DFT results

r2SCAN meta-GGA predicts that CHfN$_3$Ti$_3$ (#38) ((100) in-plane biaxial strain of +2.25%, no out-of-plane cell relaxation) has a density of states within about 0.2 eV of the Fermi energy of 0.384 states/eV per atom.
DFT (PBE) predicts that Co$_3$Fe$_3$Ge$_4$Li (#160) has a volume per atom of 12.6 Å^3/atom.
RPBE predicts that Ba$_2$MnO$_6$Ti (#123) (remark: not the ground state) has a magnetic moment of 0.31 Bohr magnetons per atom.
DFT (PBEsol) gives Y2BiO2 (I4/mmm) (+1.5% biaxial strain in the (001) plane, other dimensions held) a strain energy of 5.737 meV per atom and an average in-plane stress (tensile positive) of 3.006 GPa.
DFT (PBEsol) gives H$_6$Mg$_2$Os (#225) a min. optical phonon freq. at Γ (imag. as negative) of 180.6 cm⁻¹.
HSEsol gives CrHf$_3$N$_6$Ti$_2$ (#6) a magnetic moment of 0.20 Bohr magnetons per atom.
MACE-MPA-0 (machine-learned potential) predicts that SnW2SiO8 (Imm2) has a min. optical phonon freq. at Γ (imag. as negative) of 91.80 cm⁻¹.
DFT-LDA predicts that silver nitrite (#44) has a calculated minimum direct band gap of 1.253 eV.
DFT (PBE) gives CdMnS$_2$ (#160) (remark: not the ground state) a ΔE$_f$ of -0.60 eV per atom.
DFT (PBEsol) gives Mg$_2$N$_4$SiSn (#82) (-1.5% (100) biaxial strain) an average electron effective mass of 0.26 m₀.
PBEsol0 gives barium titanate (#20) ([001] axis strained uniaxially by +1.5%) a calculated energy band gap of 4.43 eV. In experiments on BaTiO3 (perovskite), the band gap is 3.2 eV (approximate, undoped).
DFT (PBE) gives GeIrNiSi (#26) a calculated energy band gap of 0.00 eV.
r2SCAN meta-GGA predicts that NiPtRu$_2$ (#187) has a density of states within about 0.2 eV of the Fermi energy of 1.200 states/eV per atom and an average v$_F$ of 3.194 10⁵ m/s.
DFT (PBE) gives boron nitride (#216) ([110] axis strained uniaxially by +1.2%) (remark: without LO-TO splitting) a highest Γ-point phonon frequency of 1029 cm⁻¹. Measurements on unstrained BN (zinc blende (cubic), F-43m) find a highest zone-centre phonon of 1056 cm⁻¹ (Raman scattering).
DFT (PBEsol) gives ScCu2InO4 (C2/m) a ΔE$_f$ of -1.76 eV per atom.
DFT (PBEsol) predicts that AsMgPSi (#160) ((0001) in-plane biaxial strain of +3%, no out-of-plane cell relaxation) (remark: doubtful) has a strain energy of 13.78 meV per atom.
DFT (PBE) predicts that Y2ScInN4 (Cccm) has a volume per atom of 13.6 Å^3/atom.
HSE06 hybrid DFT gives Fe$_3$Li$_3$NiO$_8$ (#166) a largest local spin magnetic moment μ$_{spin}$ of 4.188 Bohr magnetons.
DFT (PBE) gives Cd$_4$HgSe$_2$Te$_3$ (#44) (+1% (100) biaxial strain) a volume per atom of 34.5 Å^3/atom.
PET-OMat-S (machine-learned potential) gives Be$_2$CdHgTe$_4$ (#156) (remark: without LO-TO splitting) a highest Γ-point phonon frequency of 469 cm⁻¹.
DFT (PBE) gives lead titanate (#221) (same cell size and shape as PbZrO$_3$) a calculated energy band gap of 1.50 eV.
PET-OMAD-S+D3(BJ) (machine-learned potential) predicts that silica (#56) (+2% (100) biaxial strain) has a strain energy of 6.442 meV per atom and an average in-plane stress (tensile positive) of 3.817 GPa.
PBE+D3(BJ) gives SSe$_3$TaW (#156) a volume per atom of 19.9 Å^3/atom.
r2SCAN meta-GGA predicts that L12 AlPt$_3$ (+1.6% (001) biaxial strain) has a density of states within about 0.2 eV of the Fermi energy of 0.666 states/eV per atom, an average v$_F$ of 3.913 10⁵ m/s and an average in-plane stress (tensile positive) of 4.792 GPa.
DFT (PBEsol) predicts that AlB2-type yttrium diboride has an elastic Debye temperature θ$_D$ of 800.4 K.
PET-MAD-S 1.6 (machine-learned potential) gives LuYOsCu (F-43m) a longitudinal wave speed c$_L$ in a polycrystal of 3.727 km/s, a transverse sound velocity v$_t$ of the polycrystalline aggregate of 1.833 km/s and an elastic Debye temperature θ$_D$ of 228.4 K.
SevenNet-0 (machine-learned potential) predicts that Ag$_2$CuSn (#6) (-1.2% (001) biaxial strain) has a strain energy of 0.942 meV per atom and an average in-plane stress (tensile positive) of -0.697 GPa.
revPBE gives NbWMo3 (Fmm2) (+1% biaxial strain in the (001) plane) (remark: doubtful) a strain energy of 4.062 meV per atom.
DFT-LDA predicts that AlPO4 (I-4) (-2.25% biaxial strain in the (001) plane) has an average electron effective mass of 0.55 m₀.
r2SCAN meta-GGA gives Ba2FeNbO6 (P4/mmm) (+3.6% uniaxial strain along [001]) (remark: not the ground state) a volume per atom of 13.7 Å^3/atom.
DFT (PBE) predicts that Co$_3$Fe$_2$Pt$_3$ (#115) has a magnetic moment of 1.48 Bohr magnetons per atom.
DFT (PBE) gives RuO2 (P42/mnm) a volume per atom of 10.6 Å^3/atom. As measured, RuO2 (P42/mnm) has a volume of 10.45 Å³/atom (diffraction).